Computed values

| Crystal | Space group | Case | Functional | Remark | Result | experiment |
|---|---|---|---|---|---|---|
| CsRbGeF6 | F-43m | - | PBE | - | a-axis lattice constant 9.008 Å; D_calc 3.680 g/cm³; nearest-neighbor distance averaged over all atoms 2.142 Å; shortest interatomic distance 1.837 Å | - |
| TiSiO4 | Cmmm, no. 65 | - | PBEsol | - | calculated min. direct gap 0.949 eV | - |
| Cd2SeS | P-4m2, no. 115 | - | PBEsol | - | V/N 26.5 Å3/atom | - |
| Sn3Ge3N8 | R-3m | neutral N interstitial, 28-atom cell | PBEsol0 | doubtful: the moment doesn't fit the electron count, so bands are partly filled on this k-mesh | calculated energy gap between occupied and unoccupied states 0.000 eV; total spin moment per cell 0.750 μB; max. atomic spin moment ms 0.345 μB | - |
| HfMoN2 | P-6m2 | (11-20) surface, 6.0 Å film | r2SCAN | doubtful: it includes the strain energy of another functional's geometry | surface formation energy 1.75 J/m² | - |
| InP | - | (001)-oriented film, ca. 14 Å thick, outermost indium exchanged for gallium | PBE | doubtful | near-Fermi-level density of states (DOS, window half-width ≈ 0.2 eV) 0.554 states/eV per atom | - |
| HfTiGe2 | P21/m, no. 11 | (0 1 0) slab, film thickness 11.4 Å | PBEsol | - | DOS at EF 0.531 states/eV per atom | - |
| LaCo2B2 | I4/mmm, no. 139 | (1 0 0) slab, film thickness 3.6 Å | PBEsol | - | near-Fermi-level density of states (DOS, window half-width ≈ 0.2 eV) 0.492 states/eV per atom | - |
| InSb3Se4S2 | - | sheet | PBEsol | doubtful | electron affinity 4.66 eV | - |
| Ba3TaNbO8 | R3m, no. 160 | - | PBE | - | formation energy from the elements -3.05 eV per atom | - |
| RuCoAl2 | P4/mmm, no. 123 | (1 1 0) slab, film thickness 6.2 Å | MACE-MPA-0 (machine-learned potential) | - | surface formation energy 2.12 J/m² | - |
| TiTaNbO6 | C2/m, no. 12 | neutral V_Ta (site 2 of 2), 36-atom cell, chemical potentials of the pure elements | PBEsol | - | formation energy E_f 2.50 eV | - |
| hexagonal Na3Sb | P63/mmc, no. 194 | (0001) slab, film thickness 14.3 Å | HSE06@PBE | - | IP 3.14 eV | Na3Sb (P63/mmc): ionisation energy 3.1 eV (film, effective photoemission threshold of photocathode) |
| ZnTe | F-43m | - | PBE+D4 | - | V/N 28.2 Å3/atom | volume 28.08 Å³/atom (diffraction) |
| NiPd2Co | P-6m2, no. 187 | - | PBE | - | net spin moment 0.82 μB per atom | - |
| TaAs2 | C2/m, no. 12 | (010) biaxial strain, ε∥ = -0.8% | PBE | - | calculated energy gap between occupied and unoccupied states 0.000 eV | - |
| RuCuAl | F-43m | (110) surface, 9.9 Å film | PW91 | doubtful: it includes the strain energy of another functional's geometry | surface formation energy 0.03 J/m² | - |
| InGaN2 | Cm, no. 8 | (0 1 0) slab, film thickness 8.4 Å | r²SCAN+D3(BJ)-ATM | - | electron affinity 4.56 eV | - |
| Sn3Ge3Se2STe3 | Cm | - | PBEsol | - | average distance d_avg from Se to the 6 nearest atoms 2.903 Å; average distance d_avg from S to the 6 nearest atoms 2.857 Å | - |
| In3GaAs4 | P1 | neutral As-on-In antisite (site 1 of 3), 32-atom cell, from the pure elements | r2SCAN | doubtful: it includes the strain energy of another functional's geometry | formation energy E_f 2.02 eV | - |
| Cd2SeSO8 | Pm, no. 6 | - | MACE-MPA-0 (machine-learned potential) | - | arithmetic mean of the Voigt and Reuss shear moduli 23.33 GPa; modulus of elasticity (Hill average) 61.07 GPa; highest phonon frequency at q = 0 for the cell used in the calculation 1078 cm-1; E_mix (ref. CdSO4 and CdSeO4, both Pmn21) 1.908 meV/atom | - |
| GeSi2 | Pm, no. 6 | neutral V_Ge (site 4 of 4), Si-rich case, periodic cell with 24 atoms | LDA | doubtful: it includes the strain energy of another functional's geometry | formation energy E_f 3.29 eV | - |
| Ru2CoCuAl8 | P4/mmm | Pd substituting for Ru (next to 8 Al and 2 Co), 1 in 8 | PBEsol | - | near-Fermi-level density of states (DOS, window half-width ≈ 0.4 eV) 0.400 states/eV per atom | - |
| wolframite InTaO4 | P2/c, no. 13 | (0 0 1) slab, film thickness 5.2 Å | r2SCAN | - | calculated energy gap 3.32 eV | - |